crystal, space group, system, experiment, theory, remark, result
(1 1 2)-oriented tetragonal K2Tl2OBr2 surface, No. 139, -, -, rev-vdW-DF2, perhaps lowered by a distortion, surface energy σ 0.18 J/m^2
PdAuZnGa, P4/nmm, -, -, r²SCAN, -, volume 15.2 Å³/atom
orthorhombic ZrPdAu, No. 63, -, -, r²SCAN, -, total magnetic moment per atom 0.00 μB per atom
"HfO2: monoclinic HfO2 with 1 Ag, 2 N and 1 H added, and 3 O removed, structure 1dc69f", -, -, -, our DFT code (PBEsol), -, energy relative to the starting structure -0.31 eV
Y2GaH2, P-3m1, -, -, "r2SCAN, with faces that PET-OMat relaxed and DFT didn't", -, formation energy of a 5 nm nanoparticle (slabs relaxed with an MLIP only) -0.530 eV per atom
ottemannite Sn2S3, Pnma, -, volume = 23.28 Å³/atom (diffraction), r2SCAN+rVV10, -, volume 23.8 Å³/atom
Y2PtGa, Amm2, -, -, r²SCAN, -, calculated band gap 0.00 eV
ZnSe, P4/nmm, -, "ZnSe (cubic, F-43m): band gap = 2.8 eV", DD-RSH-CAM with spin-orbit coupling, -, calculated band gap 3.16 eV
"Si: silicon with 3 B added and 1 Si removed, in charge state −1, structure 60b70d", -, -, -, r²SCAN, -, energy relative to the starting structure 0.09 eV
silver (100) with two NiO layers and a top MgO layer under 2% compression, -, -, -, VASP (PBE+U), -, work function Φ 2.99 eV; E_ordering 54.4 meV; interface separation work (W_sep) 0.410 J/m^2
"Si(111) functionalized with 1/3 ML each of CH3, H and SH under +2% strain", -, -, -, HSE06, -, electron affinity energy 3.88 eV
10-micron film of diamond-structure carbon containing 5 × 10¹⁵ dopants per cm³, -, -, -, Band-to-band tunnelling model with HSE06 gap and PBE momentum matrix elements, an upper limit, log₁₀ J_tun at breakdown -20 A/cm²
tetragonal CaWO4, -, -, -, r²SCAN, -, calculated Eg (direct) 4.60 eV
(0001)-oriented hexagonal ThAg2 surface, No. 191, -, -, PBE, -, surface energy σ 1.15 J/m^2
"MgO: MgO with 3 N added, in charge state +1, structure 22235b", -, -, -, our DFT code (PBEsol), -, energy relative to the starting structure 1.97 eV
half-Heusler MnIrSb, -, -, saturation moment per atom = 1.27 μB (C1_b half-Heusler), r²SCAN, the magnetic order is undecided, maximum local magnetic moment 3.80 μ_B; magnetic polarization J 0.70 T; Fermi-level spin polarization magnitude 17 %; E(lowest non-FM order) − E(FM) 1 meV per magnetic atom
triclinic LiSi11BO24, No. 1, -, -, r²SCAN, -, E_form -2.92 eV per atom
"TiN-gated GaN with a 9-monolayer nitride barrier (layer sequence 7×Al, 2×Ga) and In in channel monolayer 2 at strain ε = −2.4%", -, -, -, PBEsol, planes in order from the GaN, two-dimensional carrier density n2D 14.0 10¹²/cm²; ⟨ΦB⟩ 1.87 eV; smallest buckling of any nitride plane 0.60 Å; 2DEG depth 3.64 Å; sub-band separation 1.05 eV
Ag3Sb, Pmmn, (001) surface, -, r²SCAN, -, surface energy σ 0.46 J/m^2
RbICl, I4/mmm, -, -, r2SCAN+rVV10, -, calculated band gap 2.12 eV
hexagonal UAl2, No. 194, -, -, r²SCAN, -, volume 19.5 Å³/atom
(1 2 1)-oriented orthorhombic Tm3Cu4Ge4 surface, No. 71, -, -, r²SCAN, "on (121), with the saddle 0.10 eV below the gas", NH3 dissociation barrier starting from the gas-phase molecule at the r2SCAN level 0.00 eV
antiperovskite SrPt3P, -, -, -, r²SCAN, -, crystallographic density Dx 12.68 g/cm³; E_hull (compound itself excluded from the hull) -33 meV atom⁻¹; atomisation energy per atom 5.37 eV per atom; total DOS at the Fermi energy 0.45 per eV per atom
h-BN, -, -, band gap = 6.0 eV (hexagonal), HSE06+D3, -, calculated band gap 5.56 eV